First-principles data

HISS+SOC gives the Ba-Sr-Cu-Al compound Ba2SrCu6Al3 [C2/m] (remark: doubtful: the k-mesh, or the interpolation on it, may be too coarse) an electronic DOS in a window of about ±0.4 eV centered on the Fermi energy of 0.458 states/eV per atom. r²SCAN-L gives HfZr5Rh4Cu2 [I4mm] (+4.5% biaxial strain in the (110) plane) an electronic DOS in a window of about ±0.4 eV centered on the Fermi energy of 0.903 states/eV per atom. HSE06+D3(BJ) gives Ta2CSeS [Cm] an electronic DOS in a window of about ±0.4 eV centered on the Fermi energy of 0.170 states/eV per atom. PBEsol+SOC predicts that the Sc-Fe-Ru compound Sc4Fe3Ru [Im-3m] has an electronic DOS in a window of about ±0.4 eV centered on the Fermi energy of 1.302 states/eV per atom, a maximum local spin moment of 1.102 μB, a max. abs. orbital moment on a single atom of 0.068 μB and a formation energy referenced to the Pm-3m phases of ScFe and ScRu of 2.331 meV per atom. PBEsol predicts that lutetium nickel oxide (Lu3Ni2O6) [I4/mmm] has an electronic DOS in a window of about ±0.4 eV centered on the Fermi energy of 0.281 states/eV per atom, an elastic stiffness constant C11 of 375.6 GPa, an elastic stiffness constant C12 of 176.9 GPa, an elastic stiffness constant C13 of 66.05 GPa, an elastic stiffness constant C33 of 282.1 GPa and an elastic stiffness constant C44 of -7.23 GPa. vdW-DF predicts that the Ni-Pt-Au compound NiPtAu8 [P4/m] (remark: doubtful: the average over energy may be far from the value at the Fermi level itself, and can even change the other way) has an electronic DOS in a window of about ±0.4 eV centered on the Fermi energy of 0.688 states/eV per atom. LDA predicts that BaCaAu4Si4 [Cmmm] has an electronic DOS in a window of about ±0.4 eV centered on the Fermi energy of 0.348 states/eV per atom. r2SCAN predicts that hafnium tantalum niobium carbide (HfTa4NbC6) [P3m1] has an electronic DOS in a window of about ±0.4 eV centered on the Fermi energy of 0.290 states/eV per atom. r²SCAN+SOC predicts that zirconium tantalum silicide (ZrTaSi) [I4/mmm] has an electronic DOS in a window of about ±0.4 eV centered on the Fermi energy of 0.478 states/eV per atom. PBEsol predicts that the Ir-Co compound Ir3Co2 [I4/mmm] has an electronic DOS in a window of about ±0.4 eV centered on the Fermi energy of 1.276 states/eV per atom, an electron spin polarization in an energy window around EF of -3.34 %, a highest Gamma-point phonon wavenumber of the calculated cell of 268.2 1/cm and a maximum local spin moment of 0.954 μB. PBEsol+SOC gives the Ru-Pt compound RuPt2 [C2/m] an electronic DOS in a window of about ±0.4 eV centered on the Fermi energy of 1.281 states/eV per atom. BEEF-vdW gives Pb3Si5 [Pmm2] an electronic DOS in a window of about ±0.4 eV centered on the Fermi energy of 0.296 states/eV per atom. r2SCAN gives Ti8Mo2CoNi [I4/mmm] an electronic DOS in a window of about ±0.4 eV centered on the Fermi energy of 1.354 states/eV per atom. BEEF-vdW gives the Fe-Cu-Pt compound FeCu5Pt2 [I4/mmm] (remark: not the ground state) an electronic DOS in a window of about ±0.4 eV centered on the Fermi energy of 0.537 states/eV per atom, an electron spin polarization in an energy window around EF of -46.53 % and a maximum local spin moment of 3.026 μB. HSE06 gives the Nb-Pd compound NbPd2 [C2/m] an electronic DOS in a window of about ±0.4 eV centered on the Fermi energy of 0.495 states/eV per atom. r2SCAN gives AgAu2Cu2 [C2/m] an electronic DOS in a window of about ±0.4 eV centered on the Fermi energy of 0.269 states/eV per atom, a highest Gamma-point phonon wavenumber of the calculated cell of 179.0 1/cm and a formation energy referenced to the C2/m phases of Au3Cu2 and Ag3Cu2 of -30.71 meV per atom. vdW-DF-cx gives ordered Cd0.25Hg0.75Se [Pm-3m] an electronic DOS in a window of about ±0.4 eV centered on the Fermi energy of 0.372 states/eV per atom and a highest Gamma-point phonon wavenumber of the calculated cell of 171.2 1/cm. r2SCAN predicts that AlNi [Cmmm] has an electronic DOS in a window of about ±0.4 eV centered on the Fermi energy of 0.370 states/eV per atom and a highest Gamma-point phonon wavenumber of the calculated cell of 407.1 1/cm. vdW-DF3-opt2 gives the Ni-Pt-Pd-Bi compound NiPtPd8Bi2 [C2/m] (at 6 GPa) an electronic DOS in a window of about ±0.4 eV centered on the Fermi energy of 0.850 states/eV per atom. r2SCAN predicts that Fe2AlSi [Fm-3m] has an electronic DOS in a window of about ±0.4 eV centered on the Fermi energy of 0.782 states/eV per atom and a highest Gamma-point phonon wavenumber of the calculated cell of 415.6 1/cm. HSE06 predicts that cadmium titanium carbide (CdTi2C) [Cm] has an electronic DOS in a window of about ±0.4 eV centered on the Fermi energy of 0.456 states/eV per atom. HSE06 predicts that Al4N2PAs [Cm] has an electronic DOS in a window of about ±0.4 eV centered on the Fermi energy of 0.048 states/eV per atom. MS-PBEl predicts that Mo6B2Ge [P312] has an electronic DOS in a window of about ±0.4 eV centered on the Fermi energy of 0.571 states/eV per atom and a formation energy referenced to the P-31m phases of Mo2Ge and Mo2B of 170.2 meV per atom. r²SCAN+rVV10 gives MgScCoNi3 [R3m] an electronic DOS in a window of about ±0.4 eV centered on the Fermi energy of 0.635 states/eV per atom, an electron spin polarization in an energy window around EF of -31.00 %, a maximum local spin moment of 1.655 μB and a formation energy referenced to the F-43m phases of MgScNi4 and MgScCo4 of 19.23 meV per atom. r2SCAN gives Ta2TiFe3Co3Si3 [Imm2] an electronic DOS in a window of about ±0.4 eV centered on the Fermi energy of 0.349 states/eV per atom, an electron spin polarization in an energy window around EF of 80.79 %, a highest Gamma-point phonon wavenumber of the calculated cell of 351.1 1/cm, a maximum local spin moment of 1.058 μB and a formation energy referenced to the F-43m phases of TiFeCoSi and TaFeCoSi of 3.104 meV per atom. MVS predicts that the Fe-Sn compound Fe3Sn [Immm] has an electronic DOS in a window of about ±0.4 eV centered on the Fermi energy of 0.761 states/eV per atom, an electron spin polarization in an energy window around EF of -58.77 % and a maximum local spin moment of 2.822 μB. Measurements on Fe3Sn (P63/mmc) find an ordered moment of 2.27 μB (single crystal, for Fe, 2 K, SQUID saturation magnetisation per Fe). LDA gives the Ta-Nb-Co-Ga compound Ta2NbCo6Ga3 [Immm] an electronic DOS in a window of about ±0.4 eV centered on the Fermi energy of 0.748 states/eV per atom, an electron spin polarization in an energy window around EF of -7.33 % and a maximum local spin moment of 0.830 μB. HISS gives the Ir-Rh-Pt compound IrRhPt10 [C2/m] an electronic DOS in a window of about ±0.4 eV centered on the Fermi energy of 0.966 states/eV per atom. WC gives Ruddlesden-Popper Sr3Fe2O6 (+4.5% shear strain between [001] and [110]) (remark: not the ground state) an electronic DOS in a window of about ±0.4 eV centered on the Fermi energy of 0.372 states/eV per atom, an electron spin polarization in an energy window around EF of -69.95 % and a maximum local spin moment of 3.539 μB. HSE06 predicts that Mg3Zn2 [Immm] has an electronic DOS in a window of about ±0.4 eV centered on the Fermi energy of 0.280 states/eV per atom. PBEsol gives Nb3Au [Pm-3n] an electronic DOS in a window of about ±0.4 eV centered on the Fermi energy of 1.154 states/eV per atom. LDA gives the Ta-Ni compound TaNi3 [Fmmm] an electronic DOS in a window of about ±0.4 eV centered on the Fermi energy of 0.416 states/eV per atom.